DFT results

| formula | space group | case | theory | remark | result | lab value |
|---|---|---|---|---|---|---|
| Pd$_4$Pt$_2$Si$_3$ | Amm2 | - | r²SCAN | - | formation enthalpy -0.72 eV atom⁻¹ | - |
| Al$_3$GaIn$_2$N$_6$ | P3m1 | at 2.5 GPa | HSE06@PBE | - | calculated electronic band gap 2.15 eV | - |
| BeSiZr | P6$_3$/mmc | (11$\bar{2}$0) in-plane biaxial strain of -1% | DFT-LDA | - | lowest optical phonon frequency at Γ (imaginary shown as negative) 192.9 1/cm | - |
| N$_2$TaV | Imm2 | - | GGA-PBE | - | formation enthalpy -1.16 eV atom⁻¹ | - |
| CoFeNi$_2$ | C2/m | - | DFT-LDA | - | V/N 10.2 Å3/atom | - |
| PbScY | I4/mmm | - | r²SCAN | - | calculated electronic band gap 0.00 eV | - |
| B$_2$LiNaO$_4$ | I$\bar{4}$ | -3.6% uniaxial strain parallel to [110] | GGA-PBE | - | electron effective mass 0.65 m_e | - |
| LiNbS3 | R-3 | +1.5% uniaxial strain along [1-100], other dimensions held | HSE06@PBE | - | calculated minimum direct energy gap 2.164 eV | - |
| AlInN$_2$ | P$\bar{6}$m2 | keeping the ScAlN$_2$ lattice | DFT-LDA | - | directional harmonic mean hole mass ⟨1/m$_h$*⟩⁻¹ 0.581 m_e | - |
| MgHg2N2 | P-3m1 | - | PET-OMAD-S (machine-learned potential) | - | lowest optical phonon frequency at Γ (imaginary shown as negative) 55.74 1/cm | - |
| Cd2TeS | P4/mmm | - | MS2 | - | average Fermi velocity 5.398 10⁵ m/s | - |
| 1T-SSeSn | - | (0001) in-plane biaxial strain of -1.5% | HSE06@PBE | - | calculated minimum direct energy gap 2.110 eV | - |
| RuBi2FeO6 | C2/m | - | GGA-PBE | doubtful: it includes the strain energy of another functional's geometry | formation enthalpy -0.91 eV atom⁻¹ | - |
| tellurium-I | - | (0001) in-plane biaxial strain of -1.6% | PET-OMat-S+D3(BJ) (machine-learned potential) | without LO-TO splitting | highest optical phonon frequency at Γ 134 1/cm | unstrained Te (trigonal, P3121): highest zone-centre phonon 140 cm⁻¹ (300 K, Raman scattering) |
| MoRuTi$_2$ | P4/mmm | - | GGA-PBE | doubtful: it includes the strain energy of another functional's geometry | formation enthalpy -0.40 eV atom⁻¹ | - |
| CuNi$_2$Sn | Amm2 | [010]–[001] shear strain: +3.38% | GGA-PBE | - | mean nearest-neighbor separation 2.568 angstrom; shortest bond length from Sn to its first coordination sphere 2.637 angstrom; distance from Sn to its farthest first-shell neighbor 2.751 angstrom | - |